{"formula": "Zn2GaAl3O8", "sg": "R-3m", "xc": "PBEsol", "V/N [Å^3/atom]": 9.7}
{"formula": "Sr2HfNbO6", "sg": "I4/m", "xc": "SevenNet-l3i5 (machine-learned potential)", "V/N [Å^3/atom]": 13.7}
{"formula": "Sn2GeSi", "sg": "Pmm2", "case": "+3% biaxial strain in the (001) plane", "xc": "PBEsol", "V/N [Å^3/atom]": 28.4}
{"formula": "tetragonal PtNi2", "sg": "No. 139", "case": "+1.6% [110] uniaxial strain", "xc": "PET-OMat-S (machine-learned potential)", "V/N [Å^3/atom]": 12.6}
{"formula": "w-BN", "xc": "LDA", "V/N [Å^3/atom]": 5.8, "experiment": "BN (F-43m): volume = 5.91 Å³/atom (diffraction)"}
{"formula": "InGaN2", "sg": "R-3m", "xc": "PET-OMat-S (machine-learned potential)", "V/N [Å^3/atom]": 11.4}
{"formula": "orthorhombic BaSrCuO3", "sg": "No. 44", "case": "biaxial ε_∥ = -1%, (001) plane", "xc": "SevenNet-0+D3(BJ) (machine-learned potential)", "V/N [Å^3/atom]": 15.7}
{"formula": "trigonal ordered Si0.5Ge0.25Sn0.25", "sg": "No. 156", "case": "biaxial ε_∥ = -1.5%, (0001) plane", "xc": "PET-OMAD-S (machine-learned potential)", "V/N [Å^3/atom]": 23.5}
{"formula": "orthorhombic Re3B", "sg": "No. 63", "xc": "PET-MAD-S 1.6 (machine-learned potential)", "V/N [Å^3/atom]": 12.4, "experiment": "volume = 12.21 Å³/atom (diffraction)"}
{"formula": "MgFe5O8", "sg": "Imm2", "xc": "PBE+U", "V/N [Å^3/atom]": 11.2}
{"formula": "tetragonal Sr2HfZrO6", "sg": "No. 123", "xc": "PBE+U", "V/N [Å^3/atom]": 14.4}
{"formula": "La2Pt2GaAs", "sg": "Imm2", "xc": "PBEsol", "V/N [Å^3/atom]": 22.3}
{"formula": "trigonal TaZrN2", "sg": "No. 156", "case": "under 6 GPa pressure", "xc": "PBE", "V/N [Å^3/atom]": 13.8}
{"formula": "hexagonal ZnSnN2", "sg": "No. 187", "xc": "PBE+D3(BJ)", "V/N [Å^3/atom]": 14.9}
{"formula": "trigonal GaAl2B3N6", "sg": "No. 156", "xc": "PBEsol", "V/N [Å^3/atom]": 8.3}
{"formula": "orthorhombic In2Al2N3P", "sg": "No. 25", "case": "-1.5% [100] uniaxial strain", "xc": "LDA", "V/N [Å^3/atom]": 14.5}
{"formula": "rhombohedral CdHgSSe", "sg": "No. 160", "xc": "PBEsol", "V/N [Å^3/atom]": 26.9}
{"formula": "Na2CoSnO4", "sg": "C2/m", "case": "-2% biaxial strain in the (001) plane", "xc": "PET-OMat-S (machine-learned potential)", "V/N [Å^3/atom]": 11.5}
{"formula": "rhombohedral ZnPb4Se4S4", "sg": "No. 160", "xc": "RPBE", "V/N [Å^3/atom]": 30.9}
{"formula": "rhombohedral Mn2CoNiAs2", "sg": "No. 160", "case": "under 6 GPa pressure", "xc": "SevenNet-0 (machine-learned potential)", "V/N [Å^3/atom]": 13.5}
{"formula": "Mg2Zn2SeTe3", "sg": "Fmm2", "case": "-1% uniaxial strain along [100]", "xc": "MACE-MPA-0 (machine-learned potential)", "V/N [Å^3/atom]": 30.2}
{"formula": "CaCr2O4", "sg": "Fd-3m", "case": "spins alternating (001) planes", "xc": "PBEsol", "V/N [Å^3/atom]": 10.9, "experiment": "CaCr2O4 (Pmmn): volume = 11.79 Å³/atom (diffraction)"}
{"formula": "hexagonal CsLaTi2Te6", "sg": "No. 187", "xc": "PBEsol", "V/N [Å^3/atom]": 29.5}
{"formula": "wurtzite CdTe", "xc": "LDA", "V/N [Å^3/atom]": 33.2, "experiment": "CdTe (F-43m): volume = 34.01 Å³/atom (diffraction)"}